Calculated properties

[GGA-PBEsol] Ge₂Si₃ [C2/c, #15], (001) surface, H-capped slab of thickness 9.3 Å: electron affinity = 3.5 eV
[DFT-LDA] ZrMnGe, (001) film, about 14 Å thick (on the ordered crystal's own axes): total magnetic moment per atom = 0.3 μB per atom
[GGA-PBEsol] Pb₄Sn₄S₂Te₃Se₃ [P2/m, #10]: formation energy per atom = -0.4 eV per atom
[MACE-MPA-0 (machine-learned potential)] YNbSn [P4/nmm, #129] (remark: without LO-TO splitting): highest phonon wavenumber at q = 0 (without LO–TO splitting) = 168 cm⁻¹
[GGA-PBEsol] CaNi4Sb2 [P42/mnm], (001) surface, 9.8 Å film: computed E_gap = 0.0 eV
[PET-OMAD-S (machine-learned potential)] Ir₅Pt [P4/mmm, #123], (110) surface, d_slab = 5.8 Å: surface energy γ = 2.9 J m⁻²
[HSE03] ZrMoSi [Pnma, #62], (001) surface, d_slab = 8.2 Å: computed E_gap = 0.0 eV
[HSE06 hybrid DFT] Al3PAsSb [C2221]: computed E_gap = 1.8 eV
[r2SCAN meta-GGA] Ta₂NbTe₄ [Pm, #6]: cell volume per atom = 26 Å³/atom
[GGA-PBEsol] TiTa₃Mn₈ [P3m1, #156]: a = 4.730 Å, c lattice constant = 7.773 Å
[r2SCAN meta-GGA] MgZn₂S₃ [Pmn2₁, #31], antimony on the sulfur site (next to 1 Mg and 3 Zn), 1-in-12 replacement (remark: doubtful): net spin magnetic moment per cell = 0.333 Bohr magnetons, maximum local spin moment = 0.090 Bohr magnetons
[optB88-vdW] BaIr₂Sn₂ [P4/nmm, #129] (remark: doubtful: it includes the strain energy of another functional's geometry): formation energy per atom = -0.3 eV per atom
[GGA-PBEsol] Mn₂PdN [C2/m, #12], oxygen on the nitrogen site, 1-in-8 replacement: N(E) within ~0.4 eV of E_F = 0.684 states/eV per atom, near-E_F spin polarization = 0.78 %, net spin magnetic moment per cell = 0.956 Bohr magnetons, maximum local spin moment = 2.895 Bohr magnetons
[rev-vdW-DF2] Sc₂TiGa₉ [P4/mmm, #123], neutral antisite titanium on the gallium sublattice (site 3 of 4), 24-atom supercell, referenced to the pure elements (remark: doubtful: it includes the strain energy of another functional's geometry): defect formation enthalpy ΔH_f = 0.3 eV
[GGA-PBEsol] TaNbN [P2₁/m, #11], (010) surface, d_slab = 9.3 Å: WF = 3.7 eV
[GGA-PBEsol] LaY2Fe9 [R-3m], neutral Fe vacancy (site 1 of 3), 36-atom cell: N(E) within ~0.4 eV of E_F = 1.153 states/eV per atom, near-E_F spin polarization = -25.50 %, net spin magnetic moment per cell = 45.76 Bohr magnetons, maximum local spin moment = 2.235 Bohr magnetons
[r2SCAN meta-GGA] SrMg2Au [Cmcm], (110) surface, 12.3 Å film: WF = 3.4 eV
[r2SCAN meta-GGA] Ti5MoC4Si2 [P3m1], Ge substituting for Si (next to 3 Mo and 3 Ti), 1 in 8: a = 3.072 Å, c lattice constant = 17.56 Å, average of the 6 shortest interatomic distances from the doping site = 2.664 Å, change in average atomic volume = 0.319 %
[MS-B86bl] Pd₂In [Pnma, #62], (010) surface, d_slab = 6.3 Å (remark: doubtful: it includes the strain energy of another functional's geometry): surface energy γ = 1.3 J m⁻²
[optPBE-vdW] V6IrNi [Pm-3], Mn substituting for Ni, 1 in 4: N(E) within ~0.4 eV of E_F = 0.962 states/eV per atom
[PET-OMAD-S (machine-learned potential)] VWAsP [Pmn21], (010) surface, 11.4 Å film: surface energy γ = 2.1 J m⁻²
[HSE06 hybrid DFT] WMoSe₄ [P-6m2, #187], iron on the tungsten site, 1-in-4 replacement (remark: doubtful: the k-points may have missed a band edge, or a crossing of bands): computed energy gap between occupied and unoccupied states = 0.108 eV
[HSE06 hybrid DFT] BaCu [R-3m, #166], lanthanum on the barium site, 1-in-14 replacement: N(E) within ~0.4 eV of E_F = 0.663 states/eV per atom
[AM05] L12 Ni₃Sn [Pm-3m, #221]: N(E) within ~0.4 eV of E_F = 0.892 states/eV per atom
[PBEsol+D3] Zn₆Se₅Te [P31m, #157], (10-10) surface, d_slab = 6.0 Å (remark: doubtful: it includes the strain energy of another functional's geometry): surface energy γ = 0.6 J m⁻²
[SG4] InI₂ [Pnna, #52], (001) surface, d_slab = 16.6 Å: ionization potential = 6.1 eV
[GGA-PBEsol] Fr₂SnI₄, (100) film, thickness: approx. 12 Å, indexing: ordered cell, substitution: Br for outermost I: ionization potential = 4.7 eV
[DFT-LDA] MnBiS2Br [C2/m], (100) surface, 18.7 Å film (remark: not the ground state): electron affinity = 4.1 eV
[HSE06+D3(BJ)] TaW₂S₄Se₂ [Cm, #8], neutral vacancy on the selenium sublattice (next to 1 Ta and 2 W), 27-atom supercell, referenced to the pure elements (remark: doubtful: it includes the strain energy of another functional's geometry): defect formation enthalpy ΔH_f = 3.7 eV
[r2SCAN-L] fluorite-type PtIn₂, tantalum on the indium site, 6.25% Ta doping (remark: doubtful: the k-mesh, or the interpolation on it, may be too coarse): N(E) within ~0.4 eV of E_F = 0.477 states/eV per atom
[GGA-PBEsol] MgCd₅Te₆ [P2, #3], bismuth on the cadmium site (site 3 of 3), 1-in-10 replacement (remark: doubtful): net spin magnetic moment per cell = 0.208 Bohr magnetons, maximum local spin moment = 0.049 Bohr magnetons
[mBEEF] tetradymite-type Sb2SeTe2 [R-3m], Be substituting for Sb, 1 in 14: computed largest gap near E_F = 0.531 eV, computed energy gap between occupied and unoccupied states = 0.000 eV; vs experimental value: undoped Sb2SeTe2 (R-3m): band gap = 0.34 eV (296 K, optical transmission)